formula, space group, case, functional, remark, result, experiment
Sn2Ge5C, Cmm2, -0.8% biaxial strain in the (100) plane, r2SCAN meta-GGA, -, a-axis length 7.944 angstrom; cell parameter along the b axis 7.935 angstrom; c-axis length 5.622 angstrom; theoretical density 5.740 g/cm3; average nearest-neighbor distance 2.290 angstrom; shortest center-to-vertex distance in the Ge coordination polyhedron 2.130 angstrom, -
InGaBAlP4, "Pm, no. 6", -, r2SCAN meta-GGA, -, a-axis length 6.560 angstrom; cell parameter along the b axis 3.767 angstrom; c-axis length 6.649 angstrom; theoretical density 3.724 g/cm3; average nearest-neighbor distance 2.205 angstrom; lattice angle β of the conventional cell 110.0 degrees, -
ZrSSe, P3m1, +2% biaxial strain in the (0001) plane, r2SCAN+D3(BJ), -, a-axis length 3.802 angstrom; c-axis length 5.951 angstrom; theoretical density 4.509 g/cm3; average nearest-neighbor distance 2.620 angstrom; shortest center-to-vertex distance in the Zr coordination polyhedron 2.576 angstrom; maximum first-shell Zr–neighbour separation r_max 2.709 angstrom, -
GeC, R-3m, -, r2SCAN meta-GGA, -, a-axis length 3.228 angstrom; c-axis length 16.40 angstrom; theoretical density 5.699 g/cm3; average nearest-neighbor distance 1.786 angstrom; shortest center-to-vertex distance in the Ge coordination polyhedron 1.997 angstrom; maximum first-shell Ge–neighbour separation r_max 1.997 angstrom, -
Nb-Fe-Pd compound Nb3Fe2Pd, "P4/mmm, no. 123", -, r2SCAN meta-GGA, "doubtful: the cells may be in different spin or electronic states, so their differences needn't come from the stated change", a-axis length 2.960 angstrom; c-axis length 10.40 angstrom; average nearest-neighbor distance 2.681 angstrom, -
Cd4S3Te, "P-4m2, no. 115", -, r2SCAN meta-GGA, -, a-axis length 4.299 angstrom; c-axis length 11.96 angstrom; theoretical density 5.062 g/cm3; average nearest-neighbor distance 2.592 angstrom, -
HfMoS2Te2, P-6m2, -, r2SCAN+rVV10, -, a-axis length 3.530 angstrom; c-axis length 13.24 angstrom; theoretical density 6.903 g/cm3; average nearest-neighbor distance 2.642 angstrom, -
rhombohedral BaTiO3, -, +2.4% biaxial strain in the (0001) plane, r2SCAN meta-GGA, -, a-axis length 5.816 angstrom; c-axis length 6.956 angstrom; theoretical density 5.700 g/cm3; average nearest-neighbor distance 2.047 angstrom; shortest center-to-vertex distance in the Ba coordination polyhedron 2.784 angstrom; maximum first-shell Ba–neighbour separation r_max 2.947 angstrom, "unstrained BaTiO3 (R3m): a = 5.657, c = 6.957 Å (diffraction); unstrained BaTiO3 (phase not stated): density 6.017 g/cm³ (annealed commercial powder, X-ray diffraction)"
La-Sc-Ga compound LaScGa2, "P4/mmm, no. 123", -, r2SCAN meta-GGA, -, a-axis length 3.550 angstrom; c-axis length 7.123 angstrom; theoretical density 5.979 g/cm3; average nearest-neighbor distance 2.996 angstrom; shortest center-to-vertex distance in the La coordination polyhedron 3.275 angstrom; maximum first-shell La–neighbour separation r_max 3.561 angstrom, -
zirconium telluride (ZrTe), "P4/nmm, no. 129", +2.4% biaxial strain in the (001) plane, r2SCAN+D3(BJ), -, a-axis length 3.867 angstrom; theoretical density 7.066 g/cm3; average nearest-neighbor distance 2.969 angstrom; shortest center-to-vertex distance in the Zr coordination polyhedron 2.969 angstrom; maximum first-shell Zr–neighbour separation r_max 3.302 angstrom; out-of-plane strain normal to (001) -2.344 %, -
Mg-Y-Ni compound MgY2Ni, "Cmmm, no. 65", -, r2SCAN meta-GGA, -, a-axis length 4.859 angstrom; cell parameter along the b axis 4.853 angstrom; c-axis length 7.986 angstrom; theoretical density 4.599 g/cm3; average nearest-neighbor distance 3.035 angstrom; average distance from Ni to its 8 nearest neighbors 2.914 angstrom, -
V-Rh compound VRh3, "Pm-3m, no. 221", -, r2SCAN meta-GGA, -, a-axis length 3.774 angstrom; theoretical density 11.11 g/cm3; average nearest-neighbor distance 2.668 angstrom; shortest center-to-vertex distance in the V coordination polyhedron 2.668 angstrom; maximum first-shell V–neighbour separation r_max 2.668 angstrom, "a = 3.784 Å (γ′, Cu3Au type)"
barium hafnium oxide (Ba2HfO4), "I4/mmm, no. 139", -, r2SCAN meta-GGA, doubtful: two programs disagree under PBEsol, a-axis length 4.153 angstrom, -
MoWS2Se2, "Cm, no. 8", -, r2SCAN+rVV10, -, a-axis length 12.94 angstrom; cell parameter along the b axis 3.240 angstrom; c-axis length 5.597 angstrom; theoretical density 7.159 g/cm3; average nearest-neighbor distance 2.442 angstrom; lattice angle β of the conventional cell 97.05 degrees, -
Ti-Co-Al compound Ti2CoAl3, "R-3m, no. 166", at 4 GPa, r2SCAN meta-GGA, -, a-axis length 5.020 angstrom; c-axis length 11.72 angstrom; theoretical density 4.588 g/cm3; average nearest-neighbor distance 2.561 angstrom; shortest center-to-vertex distance in the Co coordination polyhedron 2.432 angstrom; maximum first-shell Co–neighbour separation r_max 2.432 angstrom, -
zirconium sulfide (ZrS3), "P2_1/m, no. 11", -, r2SCAN+D3(BJ), -, a-axis length 5.136 angstrom; cell parameter along the b axis 3.634 angstrom; c-axis length 8.992 angstrom; theoretical density 3.738 g/cm3; average nearest-neighbor distance 2.336 angstrom; lattice angle β of the conventional cell 97.24 degrees, "a = 5.111, b = 3.618, c = 8.973 Å (powder XRD at room temperature, on the paper's own axes), density 3.66 g/cm³ (monoclinic, 298 K)"
AgNCO, "P2_1/m, no. 11", -, r2SCAN+D3(BJ), -, a-axis length 3.280 angstrom; cell parameter along the b axis 6.143 angstrom; c-axis length 5.595 angstrom; theoretical density 4.420 g/cm3; average nearest-neighbor distance 1.425 angstrom; lattice angle β of the conventional cell 92.61 degrees, "a = 5.474, b = 6.378, c = 3.417 Å (neutron powder diffraction, on the paper's own axes), density 4.09 g/cm³ (cyanate)"
RbAu2PSe4, "I222, no. 23", at 1.5 GPa, HSE06 hybrid DFT, -, a-axis length 6.407 angstrom; cell parameter along the b axis 8.079 angstrom; c-axis length 8.674 angstrom; theoretical density 6.111 g/cm3; average nearest-neighbor distance 2.442 angstrom; average nearest-neighbor distance at the 8-coordinate Rb site 3.566 angstrom, -
Cd2Hg2SeS2Te, "Pm, no. 6", +2% uniaxial strain along [010], r2SCAN meta-GGA, -, a-axis length 7.049 angstrom; cell parameter along the b axis 4.430 angstrom; c-axis length 7.413 angstrom; theoretical density 6.432 g/cm3; average nearest-neighbor distance 2.615 angstrom; shortest center-to-vertex distance in the Te coordination polyhedron 2.792 angstrom, -
Pt-Ni-Au compound Pt4NiAu, "P4/mmm, no. 123", -, DFT (PBEsol), -, a-axis length 2.762 angstrom; c-axis length 11.49 angstrom; theoretical density 19.64 g/cm3; average nearest-neighbor distance 2.669 angstrom, -
trigonal BaSi2, P-3m1, -, r2SCAN meta-GGA, -, a-axis length 4.057 angstrom; c-axis length 5.376 angstrom; theoretical density 4.193 g/cm3; average nearest-neighbor distance 2.732 angstrom; shortest center-to-vertex distance in the Ba coordination polyhedron 3.314 angstrom; maximum first-shell Ba–neighbour separation r_max 3.314 angstrom, "a = 4.047, c = 5.33 Å (diffraction), density 4.26 g/cm³ (high-pressure form, EuGe2 type)"
Ta-Co-Al compound Ta2CoAl3, "R-3m, no. 166", at 2.5 GPa, r2SCAN meta-GGA, -, a-axis length 5.038 angstrom; c-axis length 11.74 angstrom; theoretical density 9.686 g/cm3; average nearest-neighbor distance 2.581 angstrom; shortest center-to-vertex distance in the Ta coordination polyhedron 2.868 angstrom; maximum first-shell Ta–neighbour separation r_max 3.086 angstrom, -
SnGe2C, "R3m, no. 160", -1% biaxial strain in the (0001) plane, r2SCAN meta-GGA, -, a-axis length 3.743 angstrom; c-axis length 18.82 angstrom; theoretical density 6.019 g/cm3; average nearest-neighbor distance 2.156 angstrom; shortest center-to-vertex distance in the Ge coordination polyhedron 1.996 angstrom; maximum first-shell Ge–neighbour separation r_max 2.636 angstrom, -
CdHgZn2Te4, P3m1, -, HSE06 hybrid DFT, -, a-axis length 4.480 angstrom; c-axis length 14.80 angstrom; theoretical density 6.160 g/cm3; average nearest-neighbor distance 2.726 angstrom, -